1. PdCo₂Si₆ (P3̄m1): PET-OMat-S (machine-learned potential) shear modulus (Hill average) 46.02 GPa, Young's modulus (Hill average) 124.4 GPa, elastic constant C11 206.7 GPa, elastic constant C12 108.8 GPa, elastic constant C13 113.6 GPa, elastic constant C33 179.4 GPa
2. BaPbZrNbO₆ (Pmmm): MACE-MPA-0 (machine-learned potential) shear modulus (Hill average) 55.54 GPa, Young's modulus (Hill average) 148.9 GPa
3. Sc₅FeN₆ (P3̄m1): PET-OMat-S (machine-learned potential) shear modulus (Hill average) 142.9 GPa, Young's modulus (Hill average) 344.7 GPa, elastic constant C11 388.5 GPa, elastic constant C12 113.0 GPa, elastic constant C13 88.66 GPa, elastic constant C33 401.8 GPa
4. 4H-Ag (P6₃/mmc): EAM (force field) shear modulus (Hill average) 29.77 GPa, Young's modulus (Hill average) 81.54 GPa, elastic constant C11 150.6 GPa, elastic constant C12 92.61 GPa, elastic constant C13 70.55 GPa, elastic constant C33 168.3 GPa; vs experimental value: Ag (Fm-3m): Young's modulus 75.8 GPa (298 K); Ag (fcc, Fm-3m): shear modulus 28 GPa
5. Fe₂PtCo (Pmmm): PET-OMat-S (machine-learned potential) shear modulus (Hill average) 55.41 GPa, Young's modulus (Hill average) 151.1 GPa, Poisson's ratio (Hill average) 0.364, longitudinal speed of sound in a polycrystal 4.660 km/s, transverse speed of sound in a polycrystal 2.157 km/s, elastic Debye temperature 309.6 K
6. Ga₅AlP₄As₂ (Cm): GFN1-xTB (tight binding) shear modulus (Hill average) 32.77 GPa, Young's modulus (Hill average) 84.26 GPa, Poisson's ratio (Hill average) 0.285, Vickers hardness (empirical estimate) 4.949 GPa, longitudinal speed of sound in a polycrystal 5.247 km/s, transverse speed of sound in a polycrystal 2.875 km/s
7. 2H-CuScO2 (P63/mmc): PBE shear modulus (Hill average) 46.68 GPa, Young's modulus (Hill average) 125.7 GPa, elastic constant C11 204.3 GPa, elastic constant C12 65.36 GPa, elastic constant C13 95.53 GPa
8. Mn (Fm3̄m): SevenNet-0 (machine-learned potential) shear modulus (Hill average) 44.70 GPa, Young's modulus (Hill average) 126.7 GPa, elastic constant C11 277.3 GPa, elastic constant C12 241.3 GPa, elastic constant C44 80.88 GPa, Poisson's ratio (Hill average) 0.417; vs experimental value: Mn (I-43m): Poisson's ratio 0.24 (polycrystal, derived from measured elastic moduli); Mn (complex cubic, I-43m): Young's modulus 191 GPa (polycrystal); Mn (α, I-43m): shear modulus 79.5 GPa
9. AgCuS (Cmcm): LDA (remark: doubtful: it relaxed to a cell whose proportions differ from the given one's by over 8%) shear modulus (Hill average) 17.17 GPa, Young's modulus (Hill average) 46.82 GPa, Poisson's ratio (Hill average) 0.364, longitudinal speed of sound in a polycrystal 3.417 km/s, transverse speed of sound in a polycrystal 1.581 km/s
10. Lu₅Sn₃ (P6₃/mcm): r²SCAN shear modulus (Hill average) 52.20 GPa, Young's modulus (Hill average) 126.5 GPa, elastic constant C11 159.3 GPa, elastic constant C12 50.99 GPa, elastic constant C13 30.10 GPa, elastic constant C33 125.0 GPa
11. 4H-Si (P6₃/mmc): PBE shear modulus (Hill average) 64.70 GPa, Young's modulus (Hill average) 155.9 GPa, elastic constant C11 182.6 GPa, elastic constant C12 47.73 GPa, elastic constant C13 33.01 GPa; vs experimental value: Si (Fd-3m): shear modulus 68.9 GPa, Young's modulus 160 GPa (roughly)
12. Na2CdSe2 (Ibam): PET-OMat-S+D3(BJ) (machine-learned potential) shear modulus (Hill average) 11.37 GPa, Young's modulus (Hill average) 29.91 GPa, Poisson's ratio (Hill average) 0.315, longitudinal speed of sound in a polycrystal 3.181 km/s, transverse speed of sound in a polycrystal 1.654 km/s, elastic Debye temperature 187.8 K
13. TiSnS4 (I-4): PET-OMAD-S (machine-learned potential) shear modulus (Hill average) 8.85 GPa, Young's modulus (Hill average) 21.58 GPa, elastic constant C11 21.34 GPa, elastic constant C12 1.37 GPa, elastic constant C13 13.81 GPa, elastic constant C33 31.30 GPa
14. ordered Hf₀.₅Ti₀.₅Ga₂ (Pmmm): PET-OMat-S (machine-learned potential) shear modulus (Hill average) 47.48 GPa, Young's modulus (Hill average) 121.6 GPa, Poisson's ratio (Hill average) 0.281, longitudinal speed of sound in a polycrystal 4.368 km/s, transverse speed of sound in a polycrystal 2.411 km/s, elastic Debye temperature 310.4 K
15. ordered CuS₀.₇₅Se₀.₂₅ (P3m1): PET-OMAD-S (machine-learned potential) shear modulus (Hill average) 15.38 GPa, Young's modulus (Hill average) 43.61 GPa, elastic constant C11 104.7 GPa, elastic constant C12 79.67 GPa, elastic constant C13 74.90 GPa, elastic constant C33 130.9 GPa
16. NiAg3In8 (C2): PET-OMat-S (machine-learned potential) shear modulus (Hill average) 8.49 GPa, Young's modulus (Hill average) 24.18 GPa
17. Ga2AlSb3 (P3m1): PBE shear modulus (Hill average) 27.07 GPa, Young's modulus (Hill average) 67.36 GPa, elastic constant C11 83.89 GPa, elastic constant C12 25.62 GPa, elastic constant C13 20.62 GPa, elastic constant C33 93.45 GPa
18. ordered Cd₀.₂Mg₀.₈O (I4̄m2): PET-OMat-S (machine-learned potential) shear modulus (Hill average) 41.80 GPa, Young's modulus (Hill average) 111.2 GPa, elastic constant C11 182.7 GPa, elastic constant C12 47.50 GPa, elastic constant C13 94.94 GPa, elastic constant C33 139.4 GPa
19. MnCo₂Ga (Fm3̄m), at the lattice parameters of MnCo₂Sb: r²SCAN (remark: doubtful) shear modulus (Hill average) 51.36 GPa, Young's modulus (Hill average) 115.3 GPa, elastic constant C11 81.48 GPa, elastic constant C12 35.70 GPa, elastic constant C44 87.44 GPa, Poisson's ratio (Hill average) 0.123
20. Na (I4/mmm): PET-OMat-S (machine-learned potential) shear modulus (Hill average) 2.62 GPa, Young's modulus (Hill average) 7.08 GPa, elastic constant C11 8.87 GPa, elastic constant C12 7.48 GPa, elastic constant C13 7.42 GPa, elastic constant C33 9.10 GPa; vs experimental value: Na (Im-3m): Young's modulus 3.9 GPa (polycrystal, 295 K, nanoindentation); Na (bcc, Im-3m): shear modulus 2.53 GPa (298 K)
21. TiSiC₂ (P6₃mc): PET-MAD-S 1.6+D3(BJ) (machine-learned potential) shear modulus (Hill average) 93.38 GPa, Young's modulus (Hill average) 240.1 GPa, elastic constant C11 344.9 GPa, elastic constant C12 115.5 GPa, elastic constant C13 124.0 GPa, elastic constant C33 271.6 GPa
22. VFeSb (F4̄3m), at the lattice parameters of NbFeSb: WC shear modulus (Hill average) 41.65 GPa, Young's modulus (Hill average) 101.0 GPa, elastic constant C11 163.9 GPa, elastic constant C12 5.86 GPa, elastic constant C44 26.32 GPa
23. CsTiOSe (Pmm2): SevenNet-0 (machine-learned potential) shear modulus (Hill average) 9.16 GPa, Young's modulus (Hill average) 25.32 GPa, Poisson's ratio (Hill average) 0.382, longitudinal speed of sound in a polycrystal 3.398 km/s, transverse speed of sound in a polycrystal 1.486 km/s, elastic Debye temperature 165.3 K
24. VMo₂N₃ (R32): SevenNet-l3i5 (machine-learned potential) shear modulus (Hill average) 113.5 GPa, Young's modulus (Hill average) 304.6 GPa, elastic constant C11 457.6 GPa, elastic constant C12 249.6 GPa, elastic constant C13 208.2 GPa, elastic constant C33 668.3 GPa
25. In3PSb2 (Imm2): PBEsol shear modulus (Hill average) 23.60 GPa, Young's modulus (Hill average) 60.98 GPa, Poisson's ratio (Hill average) 0.292, Vickers hardness (empirical estimate) 3.563 GPa, longitudinal speed of sound in a polycrystal 3.830 km/s, transverse speed of sound in a polycrystal 2.075 km/s
26. BaLa₂Zr (P6̄m2): PET-OMat-S (machine-learned potential) shear modulus (Hill average) 7.57 GPa, Young's modulus (Hill average) 20.34 GPa, elastic constant C11 34.25 GPa, elastic constant C12 25.52 GPa, elastic constant C13 8.06 GPa, elastic constant C33 43.29 GPa
27. ordered Sn₀.₂Si₀.₈C (Cm): PET-OMAD-S (machine-learned potential) shear modulus (Hill average) 143.6 GPa, Young's modulus (Hill average) 345.2 GPa
28. CoCuAl (F4̄3m): PET-OMat-S (machine-learned potential) shear modulus (Hill average) 3.76 GPa, Young's modulus (Hill average) 11.15 GPa, elastic constant C11 121.4 GPa, elastic constant C12 119.5 GPa, elastic constant C44 8.55 GPa, Poisson's ratio (Hill average) 0.484
29. Zr₇V (P6̄m2): PET-OMat-S (machine-learned potential) shear modulus (Hill average) 21.61 GPa, Young's modulus (Hill average) 60.19 GPa, elastic constant C11 114.9 GPa, elastic constant C12 91.48 GPa, elastic constant C13 66.71 GPa, elastic constant C33 161.7 GPa
30. ZrTiGe₄O₁₂ (C2): rigid-ion Morse (force field) shear modulus (Hill average) 59.54 GPa, Young's modulus (Hill average) 151.6 GPa, Poisson's ratio (Hill average) 0.273, longitudinal speed of sound in a polycrystal 6.708 km/s, transverse speed of sound in a polycrystal 3.747 km/s, elastic Debye temperature 521.3 K
31. AlP (P63mc), on the lattice of AlAs: PET-OMAD-S (machine-learned potential) shear modulus (Hill average) 40.13 GPa, Young's modulus (Hill average) 95.40 GPa, elastic constant C11 108.8 GPa, elastic constant C12 27.90 GPa, elastic constant C13 17.16 GPa, elastic constant C33 117.8 GPa
32. Zr₃W₃C₅ (Cm): MACE-MPA-0 (machine-learned potential) shear modulus (Hill average) 138.4 GPa, Young's modulus (Hill average) 349.6 GPa, Poisson's ratio (Hill average) 0.263, longitudinal speed of sound in a polycrystal 6.354 km/s, transverse speed of sound in a polycrystal 3.605 km/s, elastic Debye temperature 513.6 K